Cs2Na2TeS (P4mm), As substituting for S, 1 in 4 / PET-OMat-S (machine-learned potential) / substitution energy 2.49 eV
ErTlSeTe (R3m) / GGA-PBE / lattice constant a 4.333 Å / density 7.482 g/cm³ / mean distance to the nearest neighbour 3.067 Å / shortest distance between two atoms 2.889 Å
SnGeCSi5 (Cm) / GFN1-xTB (tight binding) (remark: doubtful: the cell and its end members may not have kept one structure) / energy of mixing from SnGe2Si5 and SnC2Si5 in the Cm structure 35.41 meV/atom
BaFe2P2 (I4/mmm), (101) surface, 3.6 Å film / SevenNet-l3i5 (machine-learned potential) / surface energy 1.18 J/m2
SrPbHfTiO6 (I-4) / GGA-PBEsol (remark: doubtful: the cell and its end members may not have kept one structure) / energy of mixing from Sr2HfTiO6 and Pb2HfTiO6 in the I4/m structure -0.797 meV/atom
WMoSe3Te, free-standing 2D crystal / DFT-LDA (remark: doubtful) / ionization potential 5.41 eV
Fe, film with its surfaces parallel to the (111) planes, ~8 Å thick, outermost Fe replaced by Co / GGA-PBE / work function 5.19 eV
Sc2InGaO6 (R3) / GGA-PBE (remark: doubtful) / hole mass (harmonic mean over directions) 2.012 m_e
ScNi2Si2 (I4/mmm), (100) facet, film thickness 7.6 Å / GGA-PBE / work function 4.43 eV
SnSiC2 (P3m1) / GGA-PBEsol / mean electronic relative permittivity 8.462
ZnSiN2 (R3m) / PET-OMAD-S+D3(BJ) (machine-learned potential) / bulk modulus 192 GPa
Cd3SeS2 (Cmc21), (110) surface, 18.8 Å film / GGA-PBEsol / ionization potential 5.91 eV
TiNbO4 (Cmmm), (100) facet, film thickness 6.6 Å / SevenNet-l3i5 (machine-learned potential) / surface energy 0.56 J/m2
CoNi3Si8 (Cmmm), Ag substituting for Ni (site 1 of 2), 1 in 6 / GGA-PBE / substitution energy 3.42 eV
Al6Sb2PAs3 (Cm) / MACE-MPA-0 (machine-learned potential) / volume 24.7 Å³/atom
Ta2NbN3 (P-62m), W substituting for Nb, 1 of 6 replaced / GGA-PBEsol / density of states within about 0.4 eV of the Fermi level 0.156 states/eV per atom
TiWN (P3m1), Mn substituting for W, 1 of 9 replaced / GGA-PBEsol / lattice constant a 2.970 Å / lattice constant c 4.635 Å / mean distance from the doped site to its 3 nearest neighbours 2.032 Å / change in volume per atom -0.980 %
ScHfCu2 (P4/mmm), (110) surface, 9.0 Å film / PET-OMat-S (machine-learned potential) / surface energy 1.34 J/m2
HfMn2 (P6_3/mmc) / GGA-PBEsol / volume 13.5 Å³/atom [experimental value: volume 14.79 Å³/atom (diffraction)]
cubic SrTiO3 (Pm-3m), Rb substituting for Sr, 1 of 8 replaced / GGA-PBE (remark: doubtful) / substitution energy 4.78 eV
Pd2InSb (Pmn2_1) / GGA-PBEsol / volume 19.0 Å³/atom
LiGaSeS (Cm) / PBE+D3 / shear modulus (Hill average) 17.75 GPa / Young's modulus (Hill average) 46.69 GPa / highest zone-centre vibration of the computed cell 502.5 cm⁻¹ / Poisson's ratio (Hill average) 0.315 / longitudinal speed of sound in a polycrystal 4.248 km/s / transverse speed of sound in a polycrystal 2.206 km/s
Zr2VN3 (P-3m1), (10-10) facet, film thickness 8.1 Å / DFT-LDA (remark: doubtful) / work function 3.70 eV
Sc3Al2N5 (C2/m) / GGA-PBEsol / density 4.253 g/cm³ / mean distance to the nearest neighbour 2.114 Å / lattice constant a 10.09 Å / lattice constant b 3.048 Å / lattice constant c 7.494 Å / β of the conventional cell 118.7 °
SnSiO4 (Pc) / DFT-LDA / calculated widest gap near the Fermi level 2.676 eV / calculated gap between filled and empty levels 2.676 eV
SnGe5N8 (Pm) / GGA-PBEsol / mean distance from Ge to its 4 nearest neighbours 1.854 Å
In4GaP3Sb2 (R3m), (11-20) facet, film thickness 4.3 Å / GGA-PBEsol / electron affinity 3.71 eV
MnP-type NiGe, (100) facet, film thickness 10.6 Å / PET-MAD-S 1.6 (machine-learned potential) / surface energy 1.88 J/m2
SC16 AlAs, (001) facet, film thickness 13.9 Å / MACE-MPA-0+D3(BJ) (machine-learned potential) / surface energy 0.71 J/m2
BaCa2As2 (Cmc21) / WC / hole mass (harmonic mean over directions) 0.362 m_e
rock-salt CsCl (Fm-3m), (110) surface, 14.6 Å film / HSE / calculated smallest direct gap 5.435 eV [experimental value: bulk CsCl (Pm-3m): band gap 8.3 eV]
InAl2As3 (P3m1), Sn substituting for Al (site 1 of 2), biaxially strained by -1% in the (0001) plane ({111} in cubic notation), substituted fraction 1/8 / GGA-PBEsol / calculated widest gap near the Fermi level 0.269 eV / calculated gap between filled and empty levels 0.000 eV